| formula | symmetry | system | expt. | method | remark | result |
|---|---|---|---|---|---|---|
| Ge2Si | I41/amd, No. 141 | - | - | PBEsol | - | bulk modulus B0 77 GPa |
| AgCdSb | F-43m, No. 216 | - | - | PBEsol | without LO-TO splitting | highest-frequency Γ mode without LO–TO splitting 134 cm⁻¹ |
| TaZr2C2N | P-3m1, No. 164 | - | - | PBEsol | without LO-TO splitting | highest-frequency Γ mode without LO–TO splitting 644 cm⁻¹ |
| NiAs-type CuSn | - | +1.2% biaxial strain in the (0001) plane | unstrained CuSn (P63/mmc): volume = 19.33 Å³/atom (diffraction) | r2SCAN | - | volume 19 Å^3/atom |
| AlMoNbTi | F-43m, No. 216 | on the lattice of TiNbMoRu | - | PBEsol | doubtful | DOS near EF (about ±0.2 eV) 0.343 states/eV per atom; Drude plasma energy ħω_p averaged over directions 1.631 eV |
| wurtzite ZnO | - | +2% biaxial strain in the (0001) plane | unstrained ZnO (P63mc): band gap = 3.2 eV (300 K) | PBE | - | calculated band gap 0.7 eV |
| ZnSr2N2 | I4/mmm, No. 139 | - | volume = 19.24 Å³/atom (diffraction) | PW91 | - | volume 19 Å^3/atom |
| fluorite-type LaH2 | Fm-3m, No. 225 | - | volume = 15.17 Å³/atom (diffraction) | PET-OMat-S (machine-learned potential) | - | volume 15 Å^3/atom |
| PdLuSb | F-43m, No. 216 | on the lattice of LuNiSb | - | HSE06 | - | calculated smallest direct gap 1.648 eV |
| Al2CuCo | Fm-3m, No. 225 | - | - | PBEsol | - | DOS near EF (about ±0.2 eV) 0.513 states/eV per atom; average Fermi velocity 5.535 10⁵ m/s; Voigt–Reuss–Hill shear modulus 70.14 GPa; Young's modulus (Voigt–Reuss–Hill average) 183.8 GPa; C11 202.7 GPa; C12 141.0 GPa |
| Nb2VC | P63/mmc, No. 194 | - | - | LDA | not the ground state | net spin moment 0.0 Bohr magnetons per atom |
| B2 ZnY | Pm-3m | - | - | PBE | - | DOS near EF (about ±0.2 eV) 1.148 states/eV per atom; average Fermi velocity 3.001 10⁵ m/s |
| half-Heusler ZnLiP | - | -2.25% uniaxial strain along [111], other dimensions held | - | WC | - | calculated smallest direct gap 1.591 eV |
| rock-salt BaO | Fm-3m, No. 225 | at 1.5 GPa | BaO (NaCl type, Fm-3m) at ambient pressure: smallest direct gap = 3.98 eV (single crystal, 2 K, direct gap at X point) | r2SCAN | - | calculated smallest direct gap 2.306 eV |
| GaBP2 | P3m1, No. 156 | - | - | LDA | doubtful: the gap is so narrow that the bands may be inverted | harmonic average of the effective mass of holes over crystal directions 0.311 m_e |
| WHfN2 | P-6m2, No. 187 | - | - | LDA | - | softest optical mode frequency at q = 0 (negative if unstable) 136.4 cm⁻¹ |